Simulation summary

## scandium indium aluminum nitride (Sc2In2AlN5) (Imm2, #44), (010) surface plane, 6.8 Å film
PBE results
theoretical E_gap: 1.17 eV

## zirconium chloride (ZrCl4) (P2/c, #13)
r2SCAN results
theoretical E_gap: 4.01 eV

## MoGe2 (Pnma)
PW91 results
theoretical E_gap: 0.00 eV
measured: MoGe2 (phase not stated): band gap 0 eV (metallic, no gap)

## In3PAsSb (P3m1), (11-20) surface, 8.7 Å film
HSE03 results
theoretical E_gap: 1.38 eV

## Pd2GeSi (Pmc2_1, #26), (010) surface plane, 6.2 Å film
PBE results
theoretical E_gap: 0.00 eV

## Pb (Fm-3m, #225), (001) surface plane, 9.8 Å film
WC results
theoretical E_gap: 0.00 eV
measured: bulk Pb (Fm-3m): band gap 0 eV (a metal, no gap)

## Zn2Hg2Se2TeS (R3m, #160)
HSE03 results
theoretical E_gap: 0.43 eV

## Si2GeSn (P3m1, #156), (11-20) surface plane, 4.1 Å film, hydrogen-capped
HSEsol results
theoretical E_gap: 3.20 eV

## intermetallic FeCo4 (Immm, #71), (001) surface plane, 18.9 Å film
PBE results
theoretical E_gap: 0.00 eV

## zinc blende GaP (F-43m, #216), (110) surface plane, 5.8 Å film
MS2 results
theoretical E_gap: 0.69 eV
measured: bulk GaP (zincblende, F-43m): band gap 2.25 eV (indirect)

## V2SeS (Pmmn, #59), (100) surface plane, 6.4 Å film
PBEsol results
theoretical E_gap: 0.00 eV

## IrSbS (Pmn21), (100) surface, 9.6 Å film
LDA results
theoretical E_gap: 0.00 eV

## strontium platinum arsenide (SrPtAs) (P6_3/mmc, #194)
RPBE results
theoretical E_gap: 0.00 eV
measured: band gap 0 eV (a metal, no gap)

## strontium ruthenium tin oxide (Sr2RuSnO6) (I4/m, #87)
r2SCAN results
theoretical E_gap: 0.32 eV

## SiGeCO2 (C222_1, #20)
HSE06@PBE results
theoretical E_gap: 3.43 eV

## manganese telluride (MnTe) (P6_3/mmc, #194), (11-20) surface plane, 6.1 Å film
LDA results
theoretical E_gap: 0.00 eV
measured: bulk MnTe (hexagonal, P63/mmc): optical gap 1.25 eV (300 K, optical absorption and reflection)